{"formula": "HfNiSn half-Heusler", "xc": "GW (G0W0 from PBE)", "calculated minimum direct band gap [eV]": 1.855}
{"formula": "anti-NiAs-type NbN", "xc": "DFT (r2SCAN)", "phonon resistivity ρph perpendicular to c at room temperature [μΩ-cm]": 19.67, "ρc (phonon-limited, 300 K) [μΩ-cm]": 15.70, "λep": 0.184, "electron MFP at room temperature [nm]": 15.45, "experimental value": "NbN (Fm-3m): electron–phonon coupling constant = 0.906 (by McMillan's formula); NbN (phase not stated): resistivity = 78 μΩ cm, resistivity = 58 μΩ cm"}
{"formula": "trigonal magnesium cadmium selenide MgCdSe2", "sg": "No. 156", "xc": "DFT-PBEsol", "atomic volume [A^3/atom]": 27.2}
{"formula": "orthorhombic tin hafnium oxide SnHfO4", "sg": "No. 65", "xc": "DFT (LDA)", "remark": "doubtful: it includes the strain energy of another functional's geometry", "ΔHf [eV/atom]": -2.92}